Calculated properties

compound  space group  case  method  remark  result  measured
tetragonal PbZrO₂Se  P4/mmm  at 15 GPa  MACE-MPA-0 (machine-learned potential)  -  mean atomic volume 17.1 Å³/atom  -
orthorhombic In₄PAs₂Sb  Pmm2  +2.4% (001) biaxial strain  PBEsol  -  lattice parameter a 4.445 Å; unit-cell edge length b 8.927 Å; cell parameter along the c axis 5.954 Å; crystallographic density Dx 5.355 g/cm^3; average nearest-neighbor distance 2.636 Å; minimum distance from In to its nearest neighbors 2.563 Å  -
trigonal YAl₂Si₂  P3̄m1  -  PET-OMat-S (machine-learned potential)  -  mean atomic volume 20.1 Å³/atom  volume = 20.06 Å³/atom (diffraction)
rhombohedral ZrTiN₂  R3̄m  -3.6% (0001) biaxial strain  SevenNet-0 (machine-learned potential)  -  mean atomic volume 10.6 Å³/atom  -
orthorhombic MgHgH₃F  Amm2  at 2 GPa  PBEsol  -  lattice parameter a 3.051 Å; unit-cell edge length b 6.391 Å; cell parameter along the c axis 6.995 Å; crystallographic density Dx 6.012 g/cm^3; average nearest-neighbor distance 1.876 Å; minimum distance from H to its nearest neighbors 1.775 Å  -
tetragonal ScYAl₂O₆  P4/mmm  -  PBEsol  -  ΔHf -3.16 eV atom⁻¹  -
MnZn3  P4/mmm  +0.8% biaxial strain in the (001) plane  PBEsol  -  lattice parameter a 3.827 Å; cell parameter along the c axis 3.572 Å; crystallographic density Dx 7.968 g/cm^3; average nearest-neighbor distance 2.618 Å; minimum distance from Mn to its nearest neighbors 2.618 Å; longest Mn–neighbour distance in the first coordination sphere 2.706 Å  -
rhombohedral PbCdSeTe  R3m  -  PBEsol  without LO-TO splitting  maximum zone-center phonon frequency (no LO-TO splitting) 130 cm⁻¹  -
marcasite-type FeP2  Pnnm  -  PBE  -  calculated band-gap energy 0.43 eV  band gap = 0.4 eV (C18)
MoSn2  P6222  -  r2SCAN  without LO-TO splitting  maximum zone-center phonon frequency (no LO-TO splitting) 214 cm⁻¹  -
rhombohedral bismuth iron oxide  R3c  +0.5% (0001) biaxial strain  PBEsol  not the ground state  mean atomic volume 11.6 Å³/atom  unstrained BiFeO3 (R3c): volume = 12.47 Å³/atom (295 K, diffraction)
wurtzite zinc telluride  -  at 6 GPa  PBEsol  -  lowest zone-centre optic mode frequency (negative when imaginary) 27.78 cm⁻¹; mean electronic dielectric constant ε∞ 8.712; directionally averaged long-wavelength refractive index 2.952  ZnTe (F-43m) at ambient pressure: refractive index = 2.98 (visible); ZnTe (cubic, F-43m) at ambient pressure: electronic permittivity = 7.3 (300 K)